First-principles data

Calculations on Ag₄InGaAl₂S₈ [No. 38] with DFT-PBEsol yield a V/N of 21 Å3/atom. With HSE06+D3, we obtain for C₂H₃As [No. 36] a V/N of 15 Å3/atom. With PET-OMat-S (machine-learned potential), we obtain for Sn6In6P2N [C2/m] a V/N of 26 Å3/atom. With DFT (r2SCAN), we obtain for Ta₄Mn [No. 87] a V/N of 17 Å3/atom. With DFT (r2SCAN), we obtain for wolframite-type magnesium molybdate [No. 13] a V/N of 11 Å3/atom. When MgMoO4 (C2/m) is measured, the volume is 13.23 Å³/atom (293 K, diffraction). Calculations on Zr₂TiNi₂Si₃ [No. 36] with MACE-MPA-0 (machine-learned potential) yield a V/N of 15 Å3/atom. With PBEsol+SOC, we obtain for ScPd₂Sb [No. 194] a V/N of 18 Å3/atom. Calculations on NbMn2Te6 [C2/m] with r2SCAN+rVV10 (remark: doubtful: it relaxed to a cell whose proportions differ from the given one's by over 8%) yield a V/N of 27 Å3/atom.